{"compound": "B6P", "space_group": "R-3m", "system": "at 6 GPa", "method": "HSE06@PBE", "remark": "doubtful: the step to a band edge, which was taken from another method's bands, may not hold here", "computed minimum direct energy gap [eV]": 3.541}
{"compound": "galena (lead sulfide)", "space_group": "Fm-3m", "method": "revPBE", "computed minimum direct energy gap [eV]": 0.509, "observed": "smallest direct gap = 0.41 eV (rocksalt, 300 K, direct)"}
{"compound": "wurtzite AlP", "space_group": "P63mc", "method": "GW (G0W0@PBE)", "computed minimum direct energy gap [eV]": 3.294, "observed": "AlP (F-43m): smallest direct gap = 3.6 eV (298 K, at zone centre)"}
{"compound": "cubic perovskite potassium lead tribromide", "method": "HSE06@PBE", "computed minimum direct energy gap [eV]": 2.114}
{"compound": "defect chalcopyrite HgIn2Te4", "method": "HSE06@PBE", "computed minimum direct energy gap [eV]": 1.144, "observed": "band gap = 0.86 eV (defect chalcopyrite, 298 K, structure assignment uncertain)"}
{"compound": "ZrGe2SiO8", "space_group": "Cmm2", "method": "PBE", "computed minimum direct energy gap [eV]": 2.294}
{"compound": "Nb2O5", "space_group": "Pmmn", "method": "r2SCAN", "computed minimum direct energy gap [eV]": 3.378, "observed": "Nb2O5 (orthorhombic T-phase, Pbam): band gap = 3.42 eV (powder, UV-vis spectroscopy)"}
{"compound": "Zr4Co4BiSb3", "space_group": "P-43m", "method": "HSE06", "computed minimum direct energy gap [eV]": 1.472}
{"compound": "SnSiO4", "space_group": "I4_1/a", "method": "PBE0@PBE", "computed minimum direct energy gap [eV]": 4.236}
{"compound": "rock-salt lithium hydride", "method": "HSE06@PBE", "computed minimum direct energy gap [eV]": 3.980}
{"compound": "BaTiO3 (barium titanate)", "space_group": "C222_1", "method": "WC", "computed minimum direct energy gap [eV]": 2.116, "observed": "BaTiO3 (tetragonal, P4mm): smallest direct gap = 3.13 eV (single crystal, 298 K, from k^2 extrapolation, optical absorption edge)"}
{"compound": "rutile SnO2", "space_group": "P42/mnm", "system": "+1.5% biaxial strain in the (001) plane", "method": "PBE0", "computed minimum direct energy gap [eV]": 2.945, "observed": "unstrained SnO2 (tetragonal, P42/mnm): band gap = 3.6 eV"}